Computed values

When KCuZrSe₃ [Cmcm, orthorhombic] is calculated with r2SCAN meta-GGA, the modulus of rigidity is 23 GPa and the modulus of elasticity in tension is 57 GPa.
When Ga₂Si₂O₇ [C2/c, monoclinic] is calculated with G0W0 from r2SCAN (with r2SCAN's spin-orbit coupling added), the theoretical min. direct gap (G0W0, incl. SOC) is 7.37 eV and the theoretical Eg,dir − Eg (G0W0+SOC) is 0.00 eV.
We ran r2SCANh on TlPrTe₂ [R3̄m, rhombohedral] and found that its formation energy from the elements is -1.34 eV atom⁻¹.
When a dilute Al solute in MoGe2 [Pnma] is calculated with r2SCAN meta-GGA, the Al solution enthalpy is -0.22 eV, the dissolution energy of aluminum at saturation is 0.28 eV and the ΔV per Al atom is 0.1 Å^3.
We ran r2SCAN meta-GGA on the (010) surface of Mg8Hg3OsS12 [P1] and found that its surface formation energy is 0.51 J m-2.
When the (110) surface of La₂ZnSnBi₃ [P4̄m2, tetragonal] is calculated with r2SCAN+rVV10, the surface formation energy is 0.65 J m-2.
When silicon in an interstitial position in Sr₈Al₇ [P2₁3, cubic] is calculated with r2SCAN meta-GGA, the binding energy of a single interstitial Si atom is 0.17 eV, the ΔV on adding one Si atom is 1.5 Å^3 and the change in total magnetization of the cell upon insertion of one Si atom is -1.25 Bohr magnetons.
We ran r2SCAN (on a learned potential's structures, which DFT didn't relax again where its forces were small, with any size correction from that potential's own relaxations) on Ruddlesden-Popper Ba2ZrO4 [I4/mmm] and found that its diffusion barrier of oxygen vacancies along the easiest route is 0.67 eV.
When sulfur in an interstitial position in Fe₂Pd [Fd3̄m, cubic] is calculated with r2SCAN meta-GGA, the binding energy of a single interstitial S atom is -1.52 eV, the ΔV on adding one S atom is 19.7 Å^3 and the change in total magnetization of the cell upon insertion of one S atom is -0.22 Bohr magnetons.
We ran r2SCAN meta-GGA on the (112) surface of Nb7IrGa24 [P4/mmm] and found that its surface formation energy is 1.21 J m-2.
When LiLa₃MnO₇ [P2₁/m, monoclinic] is calculated with r2SCAN+U, the net spin moment is 0.00 μB per atom.
When the (11-21) surface of BaPd3Zn2 [P6/mmm] is calculated with r2SCAN meta-GGA, the surface formation energy is 1.06 J m-2.
When the (150) surface of Ti₂Zn₂In [Cmmm, orthorhombic] is calculated with r2SCAN meta-GGA, the E_vac − EF is 4.39 eV.
When an antimony atom occupying an oxygen lattice site in Sr₄Ti₃O₁₀ [I4/mmm, tetragonal] is calculated with the study of a defect (r2SCAN, along one configuration coordinate), the full width at half maximum of the defect emission at 300 K is 0.54 eV and the defect electron-phonon coupling strength (Huang-Rhys S) is 12.2.
We ran r2SCAN meta-GGA on the (0001) surface of Ni₂ZnGe₂ [P3̄m1, trigonal] (spin polarisation off) and found that its E_vac − EF is 5.05 eV.
When TbZn2Ga2 [I4/mmm] is calculated with r2SCAN meta-GGA, the average energy of a set of vacancies is 1.27 eV.
When Ca3PdPt8 [R3m] is calculated with r2SCAN+rVV10, the mean atomic volume is 17.8 Å³ per atom.
We ran r2SCAN+rVV10 on GdZnAl [P6₃/mmc, hexagonal] and found that its mean atomic volume is 20.8 Å³ per atom.
When MoCd₈Zn₇Si₁₆P₃₂ [I4̄, tetragonal] is calculated with r2SCAN meta-GGA, the mean atomic volume is 20.1 Å³ per atom.
When the (112) surface of CeRhZn₂ [Cmcm, orthorhombic] is calculated with r2SCAN meta-GGA, the surface formation energy is 1.14 J m-2.
When the (111) surface of TmNiC₂ [Amm2, orthorhombic] is calculated with the study of adsorption in the RPA (on RPBE's orbitals and structures), the RPA energy of CO bound to a single surface atom minus that at its lowest-energy other site is 0.09 eV.
When Ca23Hf4TaO32 [Cmmm] is calculated with r2SCAN meta-GGA, the theoretical density is 4.51 g/cm3, the energy above the lowest-energy combination of other phases is 71 meV/atom and the cohesion energy is 6.14 eV atom⁻¹.
When Sc₄V₂₃PtGe₂₄ [C2, monoclinic] is calculated with r2SCAN meta-GGA, the mean atomic volume is 15.2 Å³ per atom.
When ZrCrGe2 [Pbam] is calculated with r2SCAN meta-GGA, the modulus of rigidity is 87 GPa and the modulus of elasticity in tension is 207 GPa.
We ran r2SCAN+rVV10 on Bi2Se [P-3m1] and found that its bulk modulus is 37 GPa.
We ran r2SCAN meta-GGA on the (001) surface of Mn₂Pd₃Sn [C2/m, monoclinic] and found that its E_vac − EF is 3.90 eV.
We ran r2SCAN meta-GGA on the (010) surface of Zn₁₆Be₁₆OTe₃₁ [Imm2, orthorhombic] and found that its surface formation energy is 0.34 J m-2.
We ran r2SCAN+rVV10 on Na2ZnI4 [Pnma] and found that its theoretical density is 4.06 g/cm3, its energy above the lowest-energy combination of other phases is 8 meV/atom and its cohesion energy is 2.52 eV atom⁻¹.
When Zr2Ge3 [Immm] is calculated with r2SCAN meta-GGA, the modulus of rigidity is 77 GPa and the modulus of elasticity in tension is 190 GPa.
Experiment gives LaFeO3 (Pnma) a volume of 12.10 Å³/atom (50 K, diffraction). When rhombohedral LaFeO₃ is calculated with HSE06 hybrid DFT, the mean atomic volume is 12.1 Å³ per atom.
When the (0001) surface of La₅Ge₃ [P6₃/mcm, hexagonal] is calculated with r2SCAN meta-GGA (remark: on the La side of (0001), with the saddle 0.18 eV below the gas), the dissociative adsorption barrier of gas-phase NH₃ (r2SCAN) is 0.00 eV.
When Zn₂SnSiP₄ [I4̄, tetragonal] is calculated with HSE06 hybrid DFT, the theoretical Eg (direct) is 2.14 eV.